Calculations on ordered Si0.25Ge0.75 (space group P3m1) (-1.5% biaxial strain in the (0001) plane) with SCAN yield a calculated minimum direct band gap of 0.429 eV. With r2SCAN+D3(BJ), we obtain for In7GaSe4S4 (space group P3m1) a calculated minimum direct band gap of 0.981 eV. With DFT-r2SCAN, we obtain for CsAsH (space group C2/m) a calculated minimum direct band gap of 0.979 eV. Calculations on CdPb2S3 (space group I4/mmm) (+1.5% biaxial strain in the (110) plane) with DSH yield a calculated minimum direct band gap of 1.666 eV. Experimentally, unstrained BeTe (F-43m) has a smallest direct gap of 4.2 eV. Calculations on BeTe (space group F-43m) (-2.4% uniaxial strain along [110]) with DFT-r2SCAN yield a calculated minimum direct band gap of 3.738 eV. With MS0, we obtain for GaInCdGeN4 (space group I-4) a calculated minimum direct band gap of 0.756 eV. Calculations on C10H6O2 (space group P-1) with DD-r2SCANH yield a calculated minimum direct band gap of 4.982 eV. As measured, unstrained InSe (P-6m2) has a band gap of 1.31 eV (4 K, near-band-edge photoluminescence peak). Calculations on ε-InSe (+2.4% uniaxial strain along [11-20]) with GW (G₀W₀@HSE06) yield a calculated minimum direct band gap of 1.362 eV. With DFT-HSE06, we obtain for KCsAs3 (space group Fmmm) (on the lattice of CsKSb3) a calculated minimum direct band gap of 1.083 eV. With DFT-r2SCAN, we obtain for Cd5OTe4 (space group I-4m2) (-3.6% uniaxial strain along [001], other dimensions held) a calculated minimum direct band gap of 1.100 eV. Calculations on CaGeS2O8 (space group R-3m) with DFT-r2SCAN yield a calculated minimum direct band gap of 4.366 eV. With revTPSS, we obtain for scheelite-type WCaO4 a calculated minimum direct band gap of 4.146 eV. As measured, unstrained Sb2S3 (Pnma) has a smallest direct gap of 1.72 eV (single crystal, optical absorption). Calculations on stibnite (Sb2S3) (+1.5% uniaxial strain along [001], other dimensions held) with DFT (LDA) yield a calculated minimum direct band gap of 1.274 eV. With optB88-vdW, we obtain for C3I3N3 (space group R-3c) (at 4.5 GPa) a calculated minimum direct band gap of 2.021 eV. With DFT-HSE06, we obtain for cubic double perovskite TaAlSr2O6 (+1.5% biaxial strain in the (110) plane) a calculated minimum direct band gap of 4.649 eV and a median optical transition energy E_med of 10.46 eV. In experiments on unstrained SnZnO3 (R3c), the band gap is 3.4 eV. With PBE0, we obtain for LN-type SnZnO3 (-0.75% biaxial strain in the (11-20) plane) a calculated minimum direct band gap of 3.908 eV. Calculations on ordered Cd0.5Hg0.5Se (space group R3m) with B3PW91 yield a calculated minimum direct band gap of 0.715 eV. Calculations on In3Ga2As3Sb2 (space group I-4m2) with DFT-HSE06 yield a calculated minimum direct band gap of 0.273 eV. With DFT-HSE06, we obtain for Nb2CdO6 (space group C2/m) (-1.2% biaxial strain in the (001) plane) a calculated minimum direct band gap of 4.842 eV and a median optical transition energy E_med of 8.985 eV. With mBJ, we obtain for TlSbF4 (space group C2) a calculated minimum direct band gap of 4.848 eV. Calculations on Ir4Sb4SeS3 (space group R3) with DFT-HSE06 yield a calculated minimum direct band gap of 2.253 eV and a hole eff. mass (directional harmonic avg.) of 0.393 m_0. Calculations on Ag2MgSiTe4 (space group I-42m) (-1% uniaxial strain along [110]) with DFT-HSE06 yield a calculated minimum direct band gap of 1.407 eV, a hole eff. mass (directional harmonic avg.) of 0.314 m_0, a strain energy per atom of 0.445 meV per atom and a uniaxial stress (+ tensile, − compressive) of -0.433 GPa. Calculations on C10H4N2S2 (space group P-1) (at 4 GPa) with HSE06+D3(BJ) yield a calculated minimum direct band gap of 2.574 eV and a hole eff. mass (directional harmonic avg.) of 1.169 m_0. Calculations on ScSb3S2Se2Te2 (space group Cm) with HSE06+D3(BJ) yield a calculated minimum direct band gap of 0.932 eV.